DFT results

| Compound | Symmetry | Method | V/N [Å^3/atom] | experimental value |
|---|---|---|---|---|
| Mn$_3$O$_4$ | No. 43 | PBEsol | 10.8 | Mn3O4 (I41/amd): volume = 11.22 Å³/atom (diffraction) |